Calculated properties

Task: estimate the PBEsol result for the Cr-Ir compound Cr5Ir (space group P4/mmm).
Answer: spin polarization near EF 6.79 % and largest local magnetic moment (spin contribution) 0.413 Bohr magnetons

Q: What does PBEsol give for the Fe-Pt compound Fe2Pt (space group Fd-3m) (spin-parallel state) (remark: doubtful)?
A: The spin polarization near EF is 5.59 %.

Q: What does r²SCAN give for AgTlVF6 (silver thallium vanadium fluoride) (space group F-43m) (ε_biax = -3% in the (111) plane)?
A: The spin polarization near EF is 100 %, the largest local magnetic moment (spin contribution) is 1.021 Bohr magnetons and the avg. in-plane stress (+ = tension) is -0.700 GPa.

Task: estimate the PBEsol result for Zn3CuO4 (zinc copper oxide) (space group P-43m).
Answer: spin polarization near EF -87.69 %, VRH shear modulus G 23.32 GPa, Young's modulus (Voigt–Reuss–Hill average) 66.38 GPa, elastic constant C11 153.9 GPa, elastic constant C12 139.6 GPa and elastic constant C44 48.48 GPa

Q: What does rMS-RPBEl give for PbTi2HfO6 (space group Fm-3m) (at 8 GPa)?
A: The spin polarization near EF is 53.25 %.

Task: estimate the PBEsol result for the Hf-Fe-Ir compound Hf4Fe3Ir (space group P4/mmm) (remark: doubtful).
Answer: spin polarization near EF 57.83 %

Task: estimate the MS-PBEl result for the Mn-Cu-Al compound MnCu4Al5 (space group P4/mmm) (remark: doubtful).
Answer: spin polarization near EF -28.59 %

Task: estimate the PBEsol result for the Ce-Au-In compound CeAu2In (space group Fm-3m).
Answer: spin polarization near EF 50.81 % and largest local magnetic moment (spin contribution) 0.394 Bohr magnetons

Task: estimate the HSE06 result for FeNb2TeS5 (space group Cm) (remark: doubtful).
Answer: spin polarization near EF 23.39 %

Task: estimate the TASK result for LaCr2Si2 (space group I4/mmm) (remark: not the ground state; doubtful).
Answer: spin polarization near EF -3.84 %

Task: estimate the r²SCAN+rVV10 result for Fe2Ga2Se5 (iron gallium selenide) (space group P-3m1) (remark: not the ground state).
Answer: spin polarization near EF -90.53 % and largest local magnetic moment (spin contribution) 3.563 Bohr magnetons

Q: What does mBEEF give for the Sr-Mg-Co-Ga compound SrMgCoGa2 (space group P4/mmm) (ferromagnetic)?
A: The spin polarization near EF is 16.03 % and the largest local magnetic moment (spin contribution) is 0.756 Bohr magnetons.

Q: What does PBEsol give for the Fe-Pt-Pd compound FePt4Pd (space group P4/mmm) (up-up-down spin configuration)?
A: The spin polarization near EF is 0.00 %.

Task: estimate the HSE06 result for Nb2MoNi (space group Fm-3m) (on the lattice of Nb2MoRu).
Answer: spin polarization near EF 3.76 % and largest local magnetic moment (spin contribution) 1.160 Bohr magnetons

Q: What does r²SCAN give for CaFe2O4-type CaV2O4?
A: The spin polarization near EF is 99.97 % and the largest local magnetic moment (spin contribution) is 1.902 Bohr magnetons.
Measurements on CaV2O4 (Pnma) find an ordered moment of 1.06 μB (for V, at 4.2 K, by neutron diffraction, on a polycrystal).

Task: estimate the PBEsol result for the Hf-Fe-Pd compound HfFePd6 (space group P4/mmm) (remark: not the ground state).
Answer: spin polarization near EF -33.72 % and largest local magnetic moment (spin contribution) 3.399 Bohr magnetons

Q: What does r²SCAN+D3(BJ) give for Sn2VSSe5 (space group P3m1)?
A: The spin polarization near EF is 83.21 % and the largest local magnetic moment (spin contribution) is 1.579 Bohr magnetons.

Task: estimate the PBEsol result for the Fe-Co-Pt compound FeCo3Pt3 (space group R3m) (using the FeCo3Ni3 cell parameters).
Answer: spin polarization near EF 0.54 % and largest local magnetic moment (spin contribution) 1.543 Bohr magnetons

Q: What does HSE06 give for Ba2RuPbS6 (barium ruthenium lead sulfide) (space group P4/mmm) (external pressure of 1 GPa) (remark: doubtful)?
A: The spin polarization near EF is -48.54 %.

Q: What does rSCAN give for RbCuGaF6 (rubidium copper gallium fluoride) (space group P312)?
A: The spin polarization near EF is -100 % and the largest local magnetic moment (spin contribution) is 0.783 Bohr magnetons.

Task: estimate the r²SCAN result for CrTiH5 (chromium titanium hydride) (space group Immm) (remark: doubtful).
Answer: spin polarization near EF -48.96 % and largest local magnetic moment (spin contribution) 2.617 Bohr magnetons

Task: estimate the PBEsol result for the La-Fe compound La2Fe17 (space group R-3m) (ε_biax = +2% in the (0001) plane).
Answer: spin polarization near EF -7.84 %, largest local magnetic moment (spin contribution) 2.521 Bohr magnetons, elastic strain energy 4.733 meV/atom and avg. in-plane stress (+ = tension) 2.454 GPa

Q: What does r²SCAN give for Gd2Pd6In (space group P-3m1)?
A: The spin polarization near EF is 6.61 %, the VRH shear modulus G is 23.86 GPa, the Young's modulus (Voigt–Reuss–Hill average) is 67.03 GPa, the elastic constant C11 is 183.4 GPa, the elastic constant C12 is 85.30 GPa and the elastic constant C13 is 96.27 GPa.

Task: estimate the r²SCAN result for the Ru-Ag-Pd compound RuAg6Pd2 (space group Immm).
Answer: spin polarization near EF -42.41 %

Task: estimate the PBEsol result for Fe9Ge (space group C2/m).
Answer: spin polarization near EF -4.71 % and largest local magnetic moment (spin contribution) 2.399 Bohr magnetons

Task: estimate the rev-vdW-DF2 result for HfZrMoS6 (hafnium zirconium molybdenum sulfide) (space group P-31c).
Answer: spin polarization near EF 29.17 % and largest local magnetic moment (spin contribution) 1.080 Bohr magnetons

Task: estimate the BEEF-vdW result for MoPt2Se4Te2 (space group Cm).
Answer: spin polarization near EF -11.74 % and largest local magnetic moment (spin contribution) 0.727 Bohr magnetons

Q: What does PBEsol give for Hf2VCr2N5 (hafnium vanadium chromium nitride) (space group R3m) (remark: doubtful)?
A: The spin polarization near EF is -59.51 % and the largest local magnetic moment (spin contribution) is 1.847 Bohr magnetons.

Task: estimate the r²SCAN result for BaIrGeO6 (space group P312) (+2% (0001) biaxial strain, out-of-plane dimension fixed).
Answer: spin polarization near EF 78.17 %, largest local magnetic moment (spin contribution) 1.525 Bohr magnetons, elastic strain energy 10.31 meV/atom and avg. in-plane stress (+ = tension) 5.861 GPa

Task: estimate the LDA result for Hf2VS6 (hafnium vanadium sulfide) (space group R-3) (external pressure of 3 GPa).
Answer: spin polarization near EF 89.41 % and largest local magnetic moment (spin contribution) 0.936 Bohr magnetons

Q: What does r²SCAN give for Ba3Ta2CrO9 (barium tantalum chromium oxide) (space group P-3m1) (+1% axial strain in the [0001] direction) (remark: doubtful)?
A: The spin polarization near EF is -61.81 %.

Task: estimate the PBEsol result for NbNiCo2 (space group P4/mmm) (remark: doubtful).
Answer: spin polarization near EF -52.31 %